Simulation summary

* ordered Hf0.5Zr0.5O2 in I41/a: SevenNet-0+D3(BJ) (machine-learned potential) volume 11 Å³ per atom
* CaRh2 in Fd-3m, at 7.5 GPa: DFT-PBEsol volume 16 Å³ per atom
* Sn2SSe in P4/mmm: DFT-PBE volume 26 Å³ per atom
* InGaO3 in R-3, -2.4% uniaxial strain along [1-100]: DFT-PBE volume 11 Å³ per atom [observed: unstrained InGaO3 (P63/mmc): volume 11.42 Å³/atom (diffraction)]
* L12-ordered Fe3Pt: DFT-PBEsol volume 12 Å³ per atom [observed: volume 14.49 Å³/atom (diffraction)]
* Mn3Co3Ni2 in P4mm: SevenNet-0 (machine-learned potential) (remark: doubtful: it relaxed to a cell whose proportions differ from the given one's by over 8%) volume 11 Å³ per atom
* CdZnO2 in P-4m2, +1.2% biaxial strain in the (001) plane: DFT-PBEsol volume 14 Å³ per atom
* HfVSi4 in Amm2: DFT-PBEsol volume 14 Å³ per atom
* ordered Ga0.5Al1.5O3 in R-3: DFT-PBEsol volume 9 Å³ per atom
* Ni6CdAlC2 in P4/mmm: MACE-MPA-0 (machine-learned potential) volume 11 Å³ per atom
* Pd2CuSn in Pmm2: MACE-MPA-0 (machine-learned potential) volume 16 Å³ per atom
* platinum monogermanide in F-43m: DFT (LDA) volume 21 Å³ per atom [observed: PtGe (Pnma): volume 16.14 Å³/atom (diffraction)]